First-principles data

compound, space group, observed, functional, remark, result
Cl2CsF, "R3m, No. 160", -, HSE06, -, calculated least direct gap 4.60 eV
Na4ZnO3, Cc, -, HSE06, -, calculated least direct gap 2.79 eV
H2O4PTl, "P-1, No. 2", -, HSE06, -, calculated least direct gap 5.46 eV; calculated band gap with spin-orbit coupling 5.18 eV
N2SrTh, "R-3m, No. 166", -, r²SCANh, -, calculated least direct gap 1.84 eV; density 7.92 g/cm³; energy above competing phases -182 meV/atom
N2SnZn, "P3m1, No. 156", -, HSE06, -, calculated least direct gap 2.05 eV; density 7.27 g/cm³; energy above competing phases 172 meV/atom
GeN2S2O8F6, C2/m, -, HSE06, -, calculated least direct gap 3.52 eV
Ba3Sr2Ge2N6, C2/c, -, HSE06, -, calculated least direct gap 2.55 eV; density 5.58 g/cm³; energy above competing phases 27 meV/atom
AlTe, "R3m, No. 160", -, r²SCAN+rVV10, -, calculated least direct gap 2.18 eV
1T-VCl2, P-3m1, density 3.09 g/cm³ (293 K), HSE06+D3, -, calculated least direct gap 4.31 eV; density 3.27 g/cm³; energy above competing phases -288 meV/atom
InN5Th3, "P4/ncc, No. 130", -, r²SCANh, -, calculated least direct gap 3.28 eV; calculated band gap with spin-orbit coupling 3.19 eV; density 9.91 g/cm³; energy above competing phases 96 meV/atom
beta-Bi2O3, -, "band gap 2.58 eV (β, tetragonal), band gap 2.58 eV (β, indirect), density 9.14 g/cm³ (β, tetragonal)", r²SCANh, -, calculated least direct gap 2.79 eV; calculated band gap with spin-orbit coupling 2.60 eV; density 8.95 g/cm³; energy above competing phases 8 meV/atom
Ca2Ga2TeO8, C2/m, -, HSE06, -, calculated least direct gap 4.40 eV; calculated band gap with spin-orbit coupling 4.22 eV
Ag2MgS4Si, "I-4, No. 82", -, r²SCANh, -, calculated least direct gap 3.19 eV; density 3.80 g/cm³; energy above competing phases 3 meV/atom
PbPtS3, "Pnma, No. 62", -, HSE06, -, calculated least direct gap 1.23 eV
ZnInAl3As4Se, R3m, -, HSE06, -, calculated least direct gap 1.85 eV; calculated band gap with spin-orbit coupling 1.72 eV; density 4.40 g/cm³; energy above competing phases 33 meV/atom
Sr2Ca2Dy2NiAl2O11, C2/m, -, HSE06, 4f levels left out, calculated least direct gap 4.48 eV
F2O23Si10Zn4, "P1, No. 1", -, HSE06, -, calculated least direct gap 5.87 eV
BF7S, "R3, No. 146", -, HSE06, -, calculated least direct gap 7.58 eV
O6SSi3, "Cmm2, No. 35", -, HSE06, -, calculated least direct gap 1.80 eV
F3PbTl, "Pm-3m, No. 221", -, HSE06, -, calculated least direct gap 3.47 eV
BiS3Sc, "P2_1/m, No. 11", -, HSE06, -, calculated least direct gap 2.18 eV
YSiHBrF3, P2/m, -, HSE06, -, calculated least direct gap 3.20 eV; calculated band gap with spin-orbit coupling 3.20 eV
hexagonal Li2O2, P63/mmc, "optical gap 3.0 eV (powder, 295 K, UV/Vis diffuse reflectance)", HSE06, -, calculated least direct gap 4.40 eV
WO3, R-3c, "WO3 (P21/c): smallest direct gap 3.5 eV (direct optical gap, photoelectrochemical)", r2SCAN, -, calculated least direct gap 1.34 eV